First-principles data

According to DFT-PBEsol, Hf3CdC2 (P63/mmc) (ε_biax = +1.6% in the (11-20) plane) has an average volume per atom of 15.9 Å³/atom.

According to DFT-PBEsol, AgPtB (P-3m1) has an average volume per atom of 13.0 Å³/atom.

According to BEEF-vdW, MoCl4 (Cmmm) has an average volume per atom of 26.9 Å³/atom.

According to PET-MAD-S 1.6 (machine-learned potential), NaLiRaSnSe4 (I-4) (ε_biax = -2.4% in the (001) plane) has an average volume per atom of 29.4 Å³/atom.

According to PET-MAD-S 1.6+D3(BJ) (machine-learned potential), C28H24N2O4S4 (P-1) (under an applied pressure of 2 GPa) has an average volume per atom of 9.1 Å³/atom. In experiments on C28H24N2O4S4 (P-1) at ambient pressure, the volume is 10.78 Å³/atom (296 K, diffraction).

At the PET-OMat-S (machine-learned potential) level, tetragonal yttrium dicarbide (I4/mmm) (uniaxial strain ε = +2% along [110]) shows an average volume per atom of 14.2 Å³/atom. Experimentally, unstrained YC2 (I4/mmm) has a volume of 13.95 Å³/atom (diffraction).

At the r2SCAN+D3(BJ) level, ZrSe3 (P21/m) (-0.8% uniaxial strain along [001]) shows an average volume per atom of 23.8 Å³/atom. When unstrained ZrSe3 (P21/m) is measured, the volume is 23.74 Å³/atom (diffraction).

According to PET-OMAD-S (machine-learned potential), Nb3MoRu2 (P4/mmm) (uniaxial strain ε = -1.5% along [001]) has an average volume per atom of 15.7 Å³/atom.

At the EAM (force field) level, Fe4PtNi (P6/mmm) shows an average volume per atom of 11.4 Å³/atom.

According to PBEsol+D3(BJ), InAlSbAs (R3m) has an average volume per atom of 27.8 Å³/atom.

At the DFT-r2SCAN level, Al4Se4TeS (Pmm2) (ε_biax = +1.5% in the (100) plane) shows an average volume per atom of 28.8 Å³/atom.

At the r2SCAN+SOC level, PtAg3 (I4/mmm) shows an average volume per atom of 16.6 Å³/atom.